Relaxed structures from a DFT study of Ir on Pb's site in PbSe (Fm-3m)

They can include metastable forms and reference structures, such as a clean host or a free molecule. Learned potentials proposed many of the starting structures, and made any amorphous part.

A periodic cell (IrPb26Se27, charge +1), relaxed in DD-RSH-CAM with forces of up to 0.15 eV/Å left:
54
Lattice="9.2109 0 -9.2109 0 9.2109 -9.2109 9.2109 9.2109 0" pbc="T T T"
Se 9.242 9.204 -15.863
Pb 6.173 9.21 -15.378
Se 12.293 12.271 -15.35
Se 15.378 15.369 -15.397
Pb 12.301 15.351 -15.341
Se 9.188 6.167 -12.26
Pb 3.055 9.211 -12.26
Se 6.134 9.203 -12.289
Pb 9.222 9.217 -12.302
Se 9.192 12.238 -12.254
Pb 12.285 12.296 -12.28
Se 15.343 12.258 -12.299
Pb 15.351 15.345 -12.287
Se 12.242 15.37 -12.262
Pb 9.207 3.051 -12.226
Se 12.22 9.207 -12.24
Pb 9.208 15.373 -12.23
Se 15.86 9.197 -9.251
Se 9.214 2.522 -9.223
Pb 6.205 3.048 -9.224
Pb 12.229 3.051 -9.205
Se 6.169 6.165 -9.24
Pb 9.224 6.231 -9.202
Se 12.237 6.174 -9.203
Se 2.56 9.204 -9.197
Pb 6.121 9.217 -9.206
Se 9.215 9.232 -9.216
Pb 12.313 9.217 -9.217
Se 6.174 12.238 -9.236
Se 12.248 12.248 -9.198
Pb 9.214 12.289 -9.212
Pb 6.201 15.372 -9.221
Pb 12.244 15.375 -9.2
Se 9.206 15.878 -9.229
Se 6.172 3.042 -6.181
Pb 9.228 3.049 -6.203
Pb 0.021 6.166 -6.186
Se 9.226 6.174 -6.19
Pb 3.069 9.213 -6.151
Se 6.193 9.207 -6.199
Se 12.285 9.215 -6.152
Se 9.23 12.25 -6.178
Pb 3.087 3.08 -6.132
Pb 6.155 6.127 -6.141
Se 3.076 6.155 -6.144
Pb 9.209 9.219 -6.108
Pb 6.151 12.295 -6.145
Pb 6.134 3.073 -3.081
Pb 3.077 6.127 -3.064
Se 6.124 6.144 -3.093
Pb 6.149 9.206 -3.068
Se 3.035 3.042 -3.046
Se 9.178 9.198 -2.568
Ir 0 0 0.002

A periodic cell (IrPb26Se27, charge -2, net moment 1 μB), relaxed in DD-RSH-CAM:
54
Lattice="9.2109 0 -9.2109 0 9.2109 -9.2109 9.2109 9.2109 0" pbc="T T T"
Pb 9.244 6.199 -15.35
Se 12.225 12.282 -15.403
Se 15.305 15.347 -15.391
Pb 12.216 9.181 -15.345
Pb 9.235 12.25 -15.327
Se 9.168 9.229 -15.23
Se 12.34 15.2 -12.437
Pb 6.223 6.127 -12.262
Se 9.201 6.057 -12.328
Se 12.327 9.146 -12.344
Se 6.177 9.189 -12.306
Pb 9.181 9.198 -12.305
Se 9.198 12.246 -12.287
Pb 12.326 12.191 -12.269
Se 15.345 12.259 -12.321
Pb 6.182 12.246 -12.229
Pb 9.335 15.374 -12.186
Pb 12.15 18.24 -12.164
Pb 9.268 3.011 -12.143
Ir 10.4 17.527 -9.961
Se 6.133 6.176 -9.25
Se 12.242 6.168 -9.304
Se 12.211 12.282 -9.278
Pb 12.226 15.427 -9.312
Se 9.091 15.517 -9.251
Pb 6.194 3.072 -9.182
Se 9.157 3.218 -9.197
Pb 12.259 3.164 -9.203
Pb 9.205 6.135 -9.175
Pb 15.351 6.251 -9.214
Pb 6.2 9.244 -9.241
Pb 12.302 9.255 -9.204
Se 15.243 9.271 -9.225
Pb 9.247 12.32 -9.161
Se 6.085 12.357 -9.242
Se 9.145 9.341 -9.071
Se 3.144 9.411 -9.132
Se 6.084 3.092 -6.169
Se 3.014 6.122 -6.226
Se 9.154 6.139 -6.164
Pb 12.315 6.136 -6.185
Se 12.263 9.2 -6.204
Pb 15.368 9.222 -6.178
Pb 6.167 6.177 -6.134
Se 6.084 9.225 -6.134
Pb 9.238 9.214 -6.111
Pb 6.175 12.267 -6.123
Se 9.158 12.322 -6.135
Pb 12.288 12.251 -6.128
Se 3.047 3.009 -3.12
Pb 3.116 6.092 -3.095
Se 6.123 6.095 -3.118
Pb 6.15 9.169 -3.032
Se 9.168 9.12 -2.829

A periodic cell (IrPb26Se27, charge -3), relaxed in DD-RSH-CAM with forces of up to 0.13 eV/Å left:
54
Lattice="9.2109 0 -9.2109 0 9.2109 -9.2109 9.2109 9.2109 0" pbc="T T T"
Ir 17.069 17.008 -17.987
Pb 18.182 15.613 -15.653
Pb 15.617 18.169 -15.634
Se 12.332 12.312 -15.297
Se 9.318 9.328 -15.185
Se 15.29 15.215 -15.145
Pb 12.184 6.192 -12.34
Pb 9.172 9.222 -12.252
Se 12.36 9.259 -12.257
Pb 6.131 12.201 -12.331
Pb 12.228 12.284 -12.305
Pb 18.385 12.269 -12.295
Pb 15.305 15.33 -12.252
Se 9.252 6.153 -12.233
Se 6.176 9.195 -12.226
Se 9.272 12.339 -12.226
Se 15.409 12.267 -12.199
Se 12.326 15.382 -12.219
Pb 9.207 6.13 -9.264
Se 15.357 9.415 -9.279
Se 9.447 15.277 -9.292
Pb 6.21 3.147 -9.202
Se 9.312 3.147 -9.169
Pb 12.203 3.088 -9.235
Pb 3.136 6.283 -9.224
Pb 6.15 9.208 -9.236
Se 3.198 9.33 -9.169
Se 9.302 9.269 -9.159
Pb 12.25 9.265 -9.175
Pb 9.207 12.244 -9.208
Se 12.401 12.396 -9.166
Se 6.212 6.163 -9.079
Se 12.205 6.26 -9.133
Se 6.286 12.197 -9.121
Pb 9.172 3.105 -6.213
Pb 12.187 6.196 -6.152
Pb 3.075 9.235 -6.183
Pb 12.224 12.3 -6.201
Se 6.189 3.044 -6.071
Pb 6.082 6.099 -6.132
Se 9.248 6.142 -6.074
Se 3.094 6.163 -6.077
Se 6.139 9.2 -6.052
Pb 9.263 9.264 -6.086
Se 12.308 9.258 -6.079
Pb 6.137 12.185 -6.147
Se 9.247 12.317 -6.09
Pb 9.13 6.233 -3.071
Pb 6.187 9.145 -3.054
Pb 12.227 9.238 -3.058
Se 9.263 9.274 -3.079
Se 3.137 3.117 -3.022
Se 6.162 6.085 -3.018
Pb 5.992 5.986 -0.043

A periodic cell (IrPb26Se27, net moment 1 μB), relaxed in DD-RSH-CAM:
54
Lattice="9.2109 0 -9.2109 0 9.2109 -9.2109 9.2109 9.2109 0" pbc="T T T"
Se 9.24 9.223 -15.859
Se 15.369 15.374 -15.393
Se 12.302 12.282 -15.341
Pb 12.301 15.364 -15.34
Pb 12.282 6.142 -12.261
Pb 6.152 6.152 -12.282
Se 9.18 6.176 -12.288
Se 6.135 9.211 -12.294
Pb 9.225 9.22 -12.27
Se 12.231 9.216 -12.251
Se 9.186 12.248 -12.276
Pb 12.273 12.297 -12.271
Se 15.333 12.272 -12.308
Se 12.25 15.373 -12.274
Pb 9.205 3.078 -12.221
Pb 3.043 9.219 -12.243
Pb 9.213 15.359 -12.21
Se 6.144 6.181 -9.251
Se 15.843 9.216 -9.253
Se 9.215 2.57 -9.218
Pb 6.211 3.079 -9.228
Pb 12.224 3.08 -9.202
Pb 9.223 6.114 -9.206
Se 12.258 6.188 -9.202
Se 2.576 9.224 -9.193
Pb 6.159 9.22 -9.206
Se 9.215 9.22 -9.214
Pb 12.279 9.221 -9.217
Se 6.158 12.247 -9.246
Pb 9.218 12.33 -9.213
Se 12.269 12.257 -9.195
Pb 6.221 15.359 -9.221
Pb 12.229 15.363 -9.194
Se 9.202 15.871 -9.229
Pb 6.19 0.009 -6.181
Se 6.166 3.059 -6.176
Pb 9.231 3.078 -6.209
Se 9.231 6.184 -6.17
Pb 3.067 9.221 -6.153
Se 6.183 9.216 -6.198
Se 12.278 9.221 -6.155
Pb 6.162 12.298 -6.158
Se 9.238 12.259 -6.161
Pb 9.239 15.365 -6.203
Pb 3.081 3.077 -6.141
Pb 6.172 6.141 -6.149
Se 3.082 6.16 -6.141
Pb 9.214 9.221 -6.141
Se 3.045 3.059 -3.055
Pb 6.143 3.072 -3.081
Se 6.114 6.15 -3.106
Pb 6.159 9.218 -3.062
Se 9.181 9.214 -2.597
Ir 9.211 9.219 -0.012

A periodic cell (IrPb26Se27, charge -1), relaxed in DD-RSH-CAM:
54
Lattice="9.2109 0 -9.2109 0 9.2109 -9.2109 9.2109 9.2109 0" pbc="T T T"
Pb 9.225 6.179 -15.367
Se 12.215 12.3 -15.387
Pb 12.307 15.356 -15.366
Se 15.3 15.364 -15.41
Pb 12.197 9.191 -15.307
Pb 9.222 12.236 -15.337
Se 9.181 9.212 -15.214
Se 12.299 15.204 -12.402
Se 9.182 5.999 -12.344
Se 12.342 9.139 -12.306
Se 6.177 9.169 -12.303
Pb 9.152 9.167 -12.325
Se 9.17 12.203 -12.29
Pb 12.32 12.204 -12.276
Se 15.324 12.249 -12.329
Pb 9.234 15.27 -12.291
Pb 15.401 15.316 -12.297
Pb 6.154 12.226 -12.245
Pb 12.138 18.229 -12.168
Pb 9.252 2.971 -12.117
Ir 10.505 17.559 -9.791
Se 6.087 6.208 -9.277
Se 12.218 6.247 -9.29
Pb 6.205 9.264 -9.259
Se 12.207 12.333 -9.265
Se 6.097 12.379 -9.256
Pb 12.273 15.363 -9.295
Se 9.108 15.603 -9.336
Pb 6.204 3.076 -9.196
Se 9.171 3.254 -9.199
Pb 12.282 3.265 -9.179
Pb 9.199 6.138 -9.205
Pb 15.359 6.287 -9.238
Pb 12.319 9.284 -9.185
Se 15.26 9.29 -9.239
Pb 9.245 12.33 -9.161
Se 3.188 9.553 -9.098
Se 9.174 9.376 -9.026
Se 6.083 3.091 -6.187
Se 3.001 6.141 -6.214
Pb 6.143 6.166 -6.159
Se 9.144 6.154 -6.184
Se 6.09 9.225 -6.153
Pb 9.2 9.222 -6.16
Se 12.265 9.213 -6.171
Pb 15.333 9.224 -6.208
Pb 3.067 3.05 -6.097
Pb 6.166 12.266 -6.132
Se 9.156 12.326 -6.141
Se 3.019 3.003 -3.09
Pb 3.081 6.078 -3.105
Se 6.096 6.087 -3.137
Pb 6.102 9.156 -3.061
Se 9.207 8.989 -2.522

A periodic cell (IrPb26Se27, net moment 1 μB), relaxed in DD-RSH-CAM:
54
Lattice="9.2109 0 -9.2109 0 9.2109 -9.2109 9.2109 9.2109 0" pbc="T T T"
Se 12.211 12.276 -15.396
Se 15.288 15.364 -15.414
Pb 9.223 6.162 -15.331
Pb 12.229 9.167 -15.266
Pb 9.227 12.222 -15.335
Pb 12.314 15.328 -15.34
Se 9.18 9.201 -15.215
Se 9.156 5.991 -12.353
Se 12.262 15.221 -12.389
Se 12.321 9.127 -12.309
Se 6.14 9.169 -12.293
Pb 9.15 9.172 -12.331
Pb 15.308 9.174 -12.252
Se 9.147 12.192 -12.301
Pb 12.32 12.226 -12.285
Se 15.296 12.252 -12.332
Pb 9.217 15.246 -12.314
Pb 15.385 15.321 -12.3
Pb 12.225 18.294 -12.306
Pb 6.16 12.24 -12.24
Pb 9.252 2.99 -12.126
Ir 10.597 17.475 -9.862
Se 9.116 15.632 -9.354
Se 6.046 6.219 -9.282
Se 12.202 6.283 -9.299
Se 12.199 12.345 -9.261
Se 6.084 12.371 -9.264
Pb 6.23 3.084 -9.186
Se 9.17 3.274 -9.217
Pb 12.299 3.3 -9.174
Pb 9.209 6.141 -9.195
Pb 15.352 6.297 -9.224
Pb 6.215 9.281 -9.217
Pb 12.331 9.287 -9.178
Se 15.251 9.287 -9.245
Pb 12.337 15.284 -9.22
Se 3.142 9.583 -9.104
Pb 9.232 12.331 -9.138
Se 9.161 9.399 -9.043
Se 6.076 3.083 -6.199
Se 2.991 6.127 -6.212
Se 9.139 6.151 -6.2
Se 6.084 9.216 -6.161
Pb 9.194 9.228 -6.167
Se 12.252 9.2 -6.178
Pb 15.369 9.224 -6.193
Se 9.154 12.319 -6.153
Pb 3.085 3.042 -6.082
Pb 6.167 6.159 -6.135
Pb 6.171 12.272 -6.118
Se 2.997 2.986 -3.088
Pb 3.08 6.079 -3.088
Se 6.067 6.107 -3.129
Se 9.249 8.984 -2.512
